Calculated properties

| formula | symmetry | system | experimental value | functional | formation energy [eV per atom] |
|---|---|---|---|---|---|
| K₃O₈V₃ | P-3m1 | - | - | r2SCAN+U | -2.45 |
| ordered Sb₂Se₂.₆₂₅S₀.₃₇₅ | P-1 | - | - | HSE06+D3 | -0.28 |
| NiAs-type MnTe | - | - | formation enthalpy = -108.7 kJ/mol (298 K) | r²SCAN | -0.56 |
| 2H-S₂W | - | - | formation enthalpy = -259.4 kJ/mol (hexagonal, 298 K) | optB86b-vdW | -0.89 |
| CuF₆Ga | R-3 | - | - | r2SCAN+U | -2.23 |
| MgNi₃Si₂ | Imm2 | - | - | PBEsol | -0.54 |
| Li₂O₃Si | Cmc2₁ | - | formation enthalpy = -1648.1 kJ/mol (298 K) | r2SCAN+rVV10 | -2.77 |
| M'-YTaO4 | P2/c | - | formation enthalpy = -2067 kJ/mol, or -3.571 eV/atom (M' monoclinic, powder, 298 K, oxide melt solution calorimetry with literature oxide enthalpies) | r2SCAN+rVV10 | -3.62 |
| NaNb₅O₁₅Rb₄ | Pm | - | - | HSEsol | -2.60 |
| Co2In3 | P-3m1 | no spin | - | r²SCAN | 0.14 |
| Ti2W | P-3m1 | - | - | r²SCAN | 0.01 |
| Bi₃S₆Sb | P2₁/m | - | - | r2SCAN+rVV10 | -0.39 |